Calculated properties

When Au2BaLa [Pmn21] is calculated with r²SCAN, the wavelength (dip in reflectance) is 440 nm and the reflectance (dip in reflectance) is 25 %. We ran r2SCAN+U on CaCrMg30O32 [P4/mmm] and found that its electron mass (in the ab plane) is 20 m_e. When SrCd2Br6·8H2O [P21212] is calculated with r2SCAN+rVV10, the volume is 13.1 Å³ per atom. When it is measured, the volume is 13.69 Å³/atom (293 K, diffraction). We ran r2SCAN+rVV10 on BiMgSbSr2 [Cmc21] and found that its electrons per atom (filled shells, Sb 5p) is 4.9 and its band centre from the valence band top (filled shells, Sb 5p) is -1.55 eV. When Y2NbRu3 [Cmmm] is calculated with r²SCAN, the resistivity times mean free path along worst axis is 18.5 ×10⁻¹⁶ Ω m². When AsNaO5Pu [C2/c] is calculated with r2SCAN+U, the net magnetic moment is 0.50 μB per atom. When AlAu3Sc2 [P-3m1] is calculated with r²SCAN, the formation energy is -0.77 eV per atom. When CuPd8Si2 [C2/m] is calculated with r²SCAN, the states at the Fermi level per eV per atom of its element (Pd 4d) is 0.25, the states at the Fermi level per eV per atom of its element (Cu 3d) is 0.19 and the states at the Fermi level per eV per atom of its element (Si 3p) is 0.33. When Mn3S4 [Fd-3m] is calculated with r²SCAN, the mean Bader charge (Mn) is 1.31 e and the mean Bader charge (S) is -0.99 e. We ran r2SCAN+rVV10 on C10H10N2S6Zn [C2/c] and found that its hole mass (at 8° from a) is 6.3 m_e, its hole mass (along b) is 14 m_e and its hole mass (at 8° from the normal to the ab plane) is 14 m_e. When Ag4Sn3Sr2Zn [P-4m2] is calculated with r²SCAN, the reflectance (450 nm) is 43 %, the reflectance (550 nm) is 63 %, the reflectance (633 nm) is 64 % and the reflectance (650 nm) is 65 %. When AsP2S3Sc6 [C2/m] is calculated with r²SCAN, the mean Bader basin volume (Sc) is 10.7 Å³, the mean Bader basin volume (As) is 28.2 Å³, the mean Bader basin volume (P) is 26.8 Å³ and the mean Bader basin volume (S) is 25.7 Å³. When Ba2Cr2CsF11 [I4/mmm] is calculated with r2SCAN+U, the elastic constant (C11) is 53.1 GPa, the elastic constant (C12) is 29.0 GPa, the elastic constant (C13) is 39.8 GPa, the elastic constant (C33) is 79.9 GPa, the elastic constant (C44) is 18.8 GPa and the elastic constant (C66) is 25.4 GPa. We ran r2SCAN+U on brownmillerite GaMnO5Sr2 and found that its electron density of states mass is 1.6 m_e, its effective density of conduction states at 300 K is 5.1e+19 per cm³, its distance to the next conduction band of its spin is 2.08 eV, its hole mass is 2.5 m_e, its hole density of states mass is 2.5 m_e and its effective density of valence states at 300 K is 1e+20 per cm³. When B2HfNi5 [Immm] is calculated with r²SCAN, the width of hyperbolic range is 0.00 eV and the mean interband ε2 from 800 to 2500 nm is 53. When Y6Sn2BiSe3 [C2/m] is calculated with r2SCAN+rVV10, the states at the Fermi level per eV per atom of its element (Y 4d) is 0.32, the states at the Fermi level per eV per atom of its element (Sn 5s) is 0.001, the states at the Fermi level per eV per atom of its element (Sn 5p) is 0.17, the states at the Fermi level per eV per atom of its element (Bi 6s) is 0.002, the states at the Fermi level per eV per atom of its element (Bi 6p) is 0.091 and the states at the Fermi level per eV per atom of its element (Se 4p) is 0.048.